DFT results

Q: What does GGA-PBEsol give for intermetallic Mg3Ag13 (P4mm) ((001) biaxial strain, ε = -1%)?
A: The average volume per atom is 16.7 A^3/atom.

Q: What does GGA-PBE give for vanadium cobalt nitride (VCo3N) (Pm-3m)?
A: The average volume per atom is 10.5 A^3/atom.

Q: What does PBE+U give for gadolinium ruthenium platinum arsenide (GdRu3Pt3As4) (P-6m2)?
A: The average volume per atom is 16.6 A^3/atom.

Task: estimate the GGA-PBE result for SnSi9 (I-4).
Answer: average volume per atom 21.7 A^3/atom

Task: estimate the PBEsol+U result for trirutile NiTa2O6 (ferromagnetic (001) planes stacked antiferromagnetically).
Answer: average volume per atom 11.2 A^3/atom
In the lab, NiTa2O6 (P42/mnm) shows a volume of 11.33 Å³/atom (diffraction).

Task: estimate the GFN1-xTB (tight binding) result for SnSi5C6 (P3m1).
Answer: average volume per atom 11.6 A^3/atom

Task: estimate the PBE+U result for iron titanium oxide (Fe2TiO4) (I41/amd).
Answer: average volume per atom 11.5 A^3/atom
In the lab, Fe2TiO4 (Fd-3m) shows a volume of 11.14 Å³/atom (diffraction).

Q: What does PET-OMat-S (machine-learned potential) give for intermetallic NiAl3 (R-3m) (+0.75% [0001] uniaxial strain)?
A: The average volume per atom is 14.5 A^3/atom.

Q: What does SevenNet-l3i5 (machine-learned potential) give for Ga3PAs2 (Imm2)?
A: The average volume per atom is 22.6 A^3/atom.

Task: estimate the GGA-PBEsol result for Cu2FeSSe2 (P3m1) (-1% uniaxial strain along [11-20]).
Answer: average volume per atom 17.5 A^3/atom

Q: What does GGA-PBEsol give for zirconium molybdenum nitride (ZrMoN2) (P-6m2) ((0001) biaxial strain, ε = +1%)?
A: The average volume per atom is 11.0 A^3/atom.

Q: What does GGA-PBEsol give for intermetallic Mn3Co6Ga2Sn (P-3m1) (-2.4% [0001] uniaxial strain)?
A: The average volume per atom is 11.6 A^3/atom.

Q: What does PET-OMAD-S+D3(BJ) (machine-learned potential) give for GaAl4As5 (I-4)?
A: The average volume per atom is 22.2 A^3/atom.

Q: What does GGA-PBE give for Cr3Si-type Nb3Sb?
A: The average volume per atom is 18.4 A^3/atom.
In experiments on it, the volume is 18.24 Å³/atom (diffraction).

Q: What does r²SCAN give for scandium gallium aluminum nitride (Sc3GaAl2N6) (Amm2)?
A: The average volume per atom is 11.9 A^3/atom.

Q: What does rev-vdW-DF2 give for SnGe3Se4 (Pm)?
A: The average volume per atom is 24.5 A^3/atom.